| crystal | space group | case | experiment | method | remark | result |
|---|---|---|---|---|---|---|
| ZrIrSn | P-62c | - | a = 7.321, c = 7.322 Å (single crystal, single-crystal X-ray diffraction) | vdW-DF3-opt2 | - | lattice parameter a 7.352 angstrom; lattice parameter c 7.341 angstrom |
| CuAl2O4 (copper aluminate) | Fd-3m | - | - | BEEF-vdW | - | magnetic moment 0.14 μ_B/atom |
| GdRh2Si2 | I4/mmm | - | - | BLYP | - | V/N 17.5 Å³/atom |
| CsCl-type TlBr | Pm-3m | - | volume 31.52 Å³/atom (diffraction) | PBE+D3 | D3 may have made this false | V/N 34.1 Å³/atom |
| TlGaTe2 (thallium gallium telluride) | I4/mcm | - | a = 8.43, c = 6.858 Å (TlSe type, 298 K, X-ray powder diffraction) | r2SCANh | - | lattice parameter a 8.591 angstrom; lattice parameter c 6.873 angstrom |
| half-Heusler lithium zinc phosphide | - | - | a = 5.755 Å (MgAgAs type) | PBEsol | - | lattice parameter a 5.669 angstrom |
| delafossite cuprous aluminate | R-3m | - | - | RPBE | of the electrons alone, at long wavelengths | optical refractive index 2.35; linear birefringence 0.296 |
| Na3Li(SO4)2·6H2O | R3c | - | - | r2SCAN+D3 | - | polycrystalline shear modulus G 16.7 GPa; orientation-averaged Young's modulus 43.5 GPa; polycrystalline Poisson's ratio ν 0.300; c11 60.3 GPa; c12 25.1 GPa; c13 23.5 GPa |
| BrCsI2Pb | Pnma | using the r2SCAN-rVV10 relaxed structure | - | CAM-B3LYP | - | calculated minimum direct band gap 4.74 eV |
| HgIn2S4 (mercury indium sulfide) | Fd-3m | - | volume 22.57 Å³/atom (diffraction) | HSE06 | - | V/N 23.3 Å³/atom |
| inyoite (CaB3O3(OH)5·4H2O) | - | - | - | rev-vdW-DF2 | it relaxed far from the starting structure | calculated bandgap energy 5.08 eV |
| D024 HfPd3 | P6_3/mmc | - | volume 15.57 Å³/atom (diffraction) | r2SCAN-L | - | V/N 16.1 Å³/atom |
| PrPt | Pnma | - | - | MS2 | - | lattice parameter a 7.333 angstrom; lattice parameter b 4.563 angstrom; lattice parameter c 5.684 angstrom |
| rock salt cobalt monoxide | - | - | - | r2SCANh | - | calculated bandgap energy 2.62 eV |
| rock salt potassium hydride | - | - | - | optB86b-vdW | - | calculated bandgap energy 3.47 eV |
| HoB2 (holmium diboride) | P6/mmm | - | volume 11.85 Å³/atom (diffraction) | optB88-vdW | - | V/N 11.9 Å³/atom |
| Cr3C2 (chrome carbide) | Pnma | - | - | HSEsol | in its own antiferromagnetic order | magnetic moment 0.00 μ_B/atom |
| CsB3O5 (cesium triborate) | P2_12_12_1 | - | a = 6.18, b = 8.48, c = 9.17 Å (diffraction, on the paper's own axes) | BLYP | - | lattice parameter a 6.181 angstrom; lattice parameter b 8.615 angstrom; lattice parameter c 10.219 angstrom |
| B2 zirconium cobalt | Pm-3m | - | formation enthalpy -71.6 kJ/mol (298 K, direct synthesis calorimetry) | MS2 | - | formation energy from the elements -0.40 eV per atom |
| Ba3Bi2TeO9 | P-3c1 | - | a = 6.183, c = 14.864 Å (diffraction) | r2SCAN+rVV10 | - | lattice parameter a 6.194 angstrom; lattice parameter c 14.711 angstrom |
| zinc-blende AlP | F-43m | - | a = 5.463 Å (298 K) | LDA | - | lattice parameter a 5.434 angstrom |
| cryolite (sodium aluminum fluoride) | - | - | volume 11.72 Å³/atom (diffraction) | RPBE | - | V/N 13.1 Å³/atom |
| cubic STO | Pm-3m | - | - | SCAN | the highest polar mode's | Γ-point TO mode frequency 547 cm⁻¹ |
| filled skutterudite P12PrRu4 | - | - | - | r2SCAN | - | c33 319 GPa; c44 113 GPa; c66 113 GPa |
| GeIn2Li2Se6 | Cc | - | band gap 2.3 eV (powder) | AM05 | - | calculated minimum direct band gap 1.22 eV |
| Mn2Mo3O8 | P63mc | - | - | PBEsol | - | calculated minimum direct band gap 0.65 eV |
| T′-neodymium cuprate | - | - | - | HSE06+D3 | 4f levels left out | calculated bandgap energy 2.39 eV |
| LaOBr (lanthanum oxybromide) | P4/nmm | - | - | r2SCAN | - | formation energy from the elements -3.27 eV per atom |
| cubic Laves phase Co2Hf | - | - | formation enthalpy -118 kJ/mol, or -0.408 eV per atom (by direct synthesis calorimetry) | rVV10 | - | formation energy from the elements -0.37 eV per atom |
| rock salt calcium sulphide | Fm-3m | - | smallest direct gap 5.3 eV | revTPSS | - | calculated minimum direct band gap 3.28 eV |
| NaI | Fm-3m | - | band gap 5.8 eV | BLYP | - | calculated bandgap energy 3.49 eV |
| galena (lead(II) sulfide) | Fm-3m | - | Debye temperature 229 K (rock salt, 300 K) | r2SCANh | - | Debye temperature θ_D 234 K |